First-principles data

Q: What does r²SCAN give for monoclinic Cd1 In2 Mg2 O8 Si1 (Cm) (biaxially strained by +1.6% in the (001) plane)?
A: The lattice parameter a is 17.61 Å, the b-axis lattice constant is 3.342 Å, the lattice constant c is 5.816 Å, the D$_{calc}$ is 5.351 g/cc, the mean nearest-neighbour (NN) spacing is 1.934 Å and the min. Si–1NN distance is 1.651 Å.

Task: estimate the SevenNet-l3i5 (machine-learned potential) result for trigonal Mg1 O3 Zn2 (P3m1) (ordered, space group P3m1, 17% unlike pairs).
Answer: heat of formation -1.84 eV/atom

Task: estimate the GW (G0W0@PBE) result for r-boron nitride (R3m).
Answer: computed E$_{gap}$ 5.69 eV
Experiment gives it an optical gap of 5.95 eV (3-layer polytype, 8 K, micro-photoluminescence).

Q: What does PET-OMAD-S (machine-learned potential) give for Zn2Si2S3Te3 (C2/m)?
A: The V/N is 21.1 Å³/atom.

Task: estimate the SevenNet-l3i5+D3(BJ) (machine-learned potential) result for tetragonal Ge5 N8 Sn1 (I-4).
Answer: V/N 12.0 Å³/atom

Task: estimate the GGA-PBE result for tetragonal Hf2 O9 Sn1 Sr3 (P4/mmm) ([110], [001] shear strain component = +5.4%).
Answer: electron effective mass m* 0.42 m0

Task: estimate the r²SCAN result for hexagonal Ge1 Pd4 Si1 (P-6) (biaxially strained by -1.5% in the (0001) plane).
Answer: DOS within ~0.4 eV of E$_F$ 0.211 states/eV per atom, ΔE vs. the undeformed cell 3.133 meV/atom and mean biaxial stress (tension positive) -2.365 GPa

Q: What does GGA-PBE give for tetragonal Dy1 Ge8 Mn4 (I4/mmm)?
A: The lattice parameter a is 8.848 Å and the lattice constant c is 5.266 Å.

Task: estimate the r²SCAN result for orthorhombic Ge2 Si2 Ta1 Ti1 (F222).
Answer: lattice parameter a 4.904 Å, b-axis lattice constant 8.510 Å, lattice constant c 8.671 Å, D$_{calc}$ 7.898 g/cc, mean nearest-neighbour (NN) spacing 2.572 Å and min. Ge–1NN distance 2.552 Å

Task: estimate the GGA-PBE result for fcc cobalt metal (remark: doubtful).
Answer: D$_{calc}$ 8.983 g/cc
Experiment gives it a density of 8.8 g/cm³ (fcc, 298 K).

Q: What does MEAM (force field) give for rock salt aluminium nitride (biaxially strained by -1.5% in the (110) plane) (remark: without LO-TO splitting)?
A: The highest phonon wavenumber at q = 0 (without LO–TO splitting) is 532 cm-1.
As measured, AlN (F-43m) has a highest zone-centre phonon of 646 cm⁻¹ (film, infrared spectroscopic ellipsometry).

Q: What does GGA-PBEsol give for monoclinic Co1 Fe3 Pt4 (C2/m) (-0.5% [001] uniaxial strain)?
A: The DOS within ~0.2 eV of E$_F$ is 0.658 states/eV per atom, the spin polarization near the Fermi level is -39.97 % and the maximum atom-resolved spin moment is 3.054 μ_B.

Task: estimate the GGA-PBEsol result for trigonal Al3 As4 In3 N2 (P3m1) (at p = 1 GPa).
Answer: change in cell volume -1.277 %

Task: estimate the GGA-PBEsol result for orthorhombic Co6 Fe1 (Cmcm).
Answer: DOS within ~0.4 eV of E$_F$ 1.184 states/eV per atom, spin polarization near the Fermi level -51.16 % and maximum atom-resolved spin moment 2.309 μ_B

Q: What does r²SCAN+rVV10 give for MnCl2 (C2/m)?
A: The maximum atom-resolved spin moment is 4.513 μ_B.

Q: What does GGA-PBE give for V2N (P42/mnm) (on the lattice of Ti2N)?
A: The mean nearest-neighbour (NN) spacing is 2.075 Å and the average nearest-neighbor distance at the 3-coordinate V site is 2.081 Å.